Within DFT-r2SCAN, a (10-10)-oriented Hf2TiC3 surface in P-3m1 (slab thickness = 5.5 Å) is found to have a DOS within ~0.2 eV of E_F of 0.429 states/eV per atom.

A 2D sheet of Pt2Se3S was studied in DFT-PBEsol, where its CBM depth below vacuum equals 4.39 eV.

MoGe in P2_13 was studied in MACE-MPA-0 (machine-learned potential), where its volume per atom equals 15.7 A^3/atom.

a (100)-oriented Mg5S4Te surface in I-4m2 (slab thickness = 8.3 Å) was studied in DFT-HSE06, where its calculated direct band gap equals 2.751 eV.

The (11-20) face of α-alane (aluminum trihydride) (slab thickness = 4.5 Å) was studied in PBE+D3 (remark: doubtful: it includes the strain energy of another functional's geometry), where its surface energy σ equals 0.70 J/m^2.

Neutral Va_Ga (site 2 of 3) in InGaP2 in P3m1 (36-atom supercell, elemental reference states) was studied in PBE+D3 (remark: doubtful: it includes the strain energy of another functional's geometry), where its formation enthalpy equals 4.43 eV.

The (11-20) surface of CuPt-ordered Ga2PAs in R3m (6.0 Å film) was studied in PBEsol+D3, where its CBM depth below vacuum equals 4.97 eV.

a (010)-oriented ZrTa2C3 surface in Immm (slab thickness = 6.8 Å) was studied in DFT-PBE, where its surface energy σ equals 1.49 J/m^2.

Within DFT-PBE, RuRh2Al3 in P-3m1 is found to have a DOS within ~0.4 eV of E_F of 0.216 states/eV per atom, a Hill shear modulus of 117.3 GPa, a Young's modulus E in the Hill approximation of 294.7 GPa, a frequency of the highest optical mode at Γ in the computed cell of 321.7 1/cm, a free-carrier plasma energy averaged over all directions of 5.196 eV and an ab-plane unscreened plasma frequency of 5.421 eV.

Within DFT-PBE, a (101)-oriented Sc2BiO4Br surface in P4/mmm (slab thickness = 10.8 Å) is found to have an E_vac − E_VBM of 5.51 eV.

Within PET-MAD-S 1.6 (machine-learned potential), WRuO4 in Cmmm is found to have a bulk modulus B_0 of 234 GPa.

A 2D sheet of yttrium trichloride in C2/m (2-layer) was studied in HSE06@PBE, where its CBM depth below vacuum equals 2.83 eV.

Within DFT-r2SCAN, Ga_Al (5-fold site) in aluminum(III) oxide in R3m (1/14 substitution) is found to have a unit-cell edge length a of 3.015 angstrom, a unit-cell edge length c of 17.38 angstrom, an average of the 5 shortest interatomic distances from the doping site of 1.882 angstrom and a ΔV/V (per-atom volumes) of 1.181 %.

Within DFT-PBE, TaSiAs in P4/nmm is found to have a volume per atom of 16.3 A^3/atom. In the lab, it shows a volume of 16.03 Å³/atom (diffraction).

Hg substituting for In in In in Fm-3m (1 in 27) was studied in PET-OMAD-S (machine-learned potential), where its substitutional energy equals 0.00 eV.

Within HSE06@PBE, the (001) face of cerussite (lead(II) carbonate) in Pnma (slab thickness = 8.6 Å) is found to have a CBM depth below vacuum of 2.34 eV.

Within DFT-PBEsol, the (010) surface of HfZrCN in P21/m (4.9 Å film) is found to have a work function Φ of 3.44 eV.

Within PET-OMAD-S (machine-learned potential), Ga2Al5 in R-3m is found to have a bulk modulus B_0 of 74 GPa.

Within SevenNet-0 (machine-learned potential), Ir2PtPd2Ni3Si4 in Pm is found to have a Hill shear modulus of 29.17 GPa, a Young's modulus E in the Hill approximation of 83.14 GPa, a frequency of the highest optical mode at Γ in the computed cell of 408.6 1/cm and an energy relative to the composition-weighted average of Pt3Pd2Ni3Si4 and Ir3Pd2Ni3Si4 in their Pm forms of -1.562 meV/atom.

Within DFT (LDA), the (11-20) surface of In2AlSb3 in P3m1 (4.5 Å film) is found to have an E_vac − E_VBM of 4.98 eV.

Within DFT (LDA), Ta_Nb in WC-type niobium(III) nitride (5.56% Ta-doped) is found to have a DOS within ~0.4 eV of E_F of 0.130 states/eV per atom.

Zn_Ga (next to 4 As) in Ga2AlNAs2 in Imm2 (1/10 substitution) was studied in PBE+D3 (remark: doubtful: it includes the strain energy of another functional's geometry), where its substitutional energy equals 0.33 eV.

Neutral Va_Cd in orthorhombic cadmium diphosphide (24-atom supercell) was studied in DFT-r2SCAN, where its mean outward relaxation of the nearest neighbours around the defect equals -0.066 angstrom and its maximum host-atom displacement equals 0.154 angstrom.

A (010) surface slab of Ba2GeSi (thickness: approx. 8 Å, indexing: ordered cell) was studied in DFT-PBE, where its DOS within ~0.2 eV of E_F equals 0.865 states/eV per atom.